Task: estimate the r2SCAN result for CsNbWN4 (space group P6_3).
Answer: ΔH_f -0.81 eV per atom

Q: What does r2SCAN give for Ho3In5 (space group Cmcm)?
A: The ΔH_f is -0.59 eV per atom.

Q: What does r2SCAN give for Rb2K5MgSn (space group P-6m2)?
A: The ΔH_f is -0.07 eV per atom.

Q: What does rev-vdW-DF2 give for BiMgI2 (space group R-3m)?
A: The ΔH_f is -0.77 eV per atom.

Q: What does r2SCAN+rVV10 give for Ir2Te2IBr (space group Pmm2)?
A: The ΔH_f is -0.26 eV per atom.

Task: estimate the r2SCAN result for CsCl-type YAg.
Answer: ΔH_f -0.32 eV per atom
When YAg (Pm-3m) is measured, the formation enthalpy is -53.6 kJ/mol, or -0.278 eV/atom.

Q: What does r2SCAN give for W2Te3O15 (space group P2/c)?
A: The ΔH_f is -1.47 eV per atom.

Task: estimate the r2SCAN result for MgIr2Al (space group Fm-3m).
Answer: ΔH_f -0.77 eV per atom

Task: estimate the r2SCAN+D4 result for monoclinic zinc tungstate.
Answer: ΔH_f -2.17 eV per atom
Measurements on it find a formation enthalpy of -293 kcal/mol, or -2.12 eV/atom (298 K).

Q: What does r2SCAN give for Ti6RuPb2 (space group P-62m)?
A: The ΔH_f is -0.20 eV per atom.

Task: estimate the r2SCAN+rVV10 result for Tl4V2O7·2H2O (space group P-1).
Answer: ΔH_f -1.59 eV per atom

Task: estimate the r2SCAN result for Ta2NiH2 (space group I4cm).
Answer: ΔH_f -0.25 eV per atom

Task: estimate the r2SCAN result for ThMn2Si2 (space group I4/mmm).
Answer: ΔH_f -0.64 eV per atom

Q: What does r2SCAN give for Li2TiS3 (space group C2/c)?
A: The ΔH_f is -1.52 eV per atom.

Task: estimate the r2SCAN result for Na3CaW4O7N5 (space group P1).
Answer: ΔH_f -1.70 eV per atom

Task: estimate the r2SCAN+rVV10 result for Ce2O3(CO3) (space group Cmcm) (no spin).
Answer: ΔH_f -2.86 eV per atom

Task: estimate the r2SCAN result for Y4S5 (space group I4/m).
Answer: ΔH_f -2.37 eV per atom

Task: estimate the r2SCAN+rVV10 result for Hg2SnCl6 (space group I-4).
Answer: ΔH_f -0.93 eV per atom

Task: estimate the r2SCAN result for SrLaTc4Si4 (space group P4/mmm).
Answer: ΔH_f -0.53 eV per atom

Task: estimate the PBEsol result for CaIrB2 (space group Pnma).
Answer: ΔH_f -0.43 eV per atom

Q: What does r2SCAN give for RbPd2Bi2 (space group I4/mmm)?
A: The ΔH_f is -0.34 eV per atom.

Q: What does rev-vdW-DF2 give for PbIBr (space group P-6m2)?
A: The ΔH_f is -0.59 eV per atom.

Task: estimate the r2SCAN result for LiWO2(PO4) (space group P1).
Answer: ΔH_f -2.29 eV per atom

Q: What does r2SCAN+rVV10 give for LiSnCl3 (space group R3c)?
A: The ΔH_f is -1.56 eV per atom.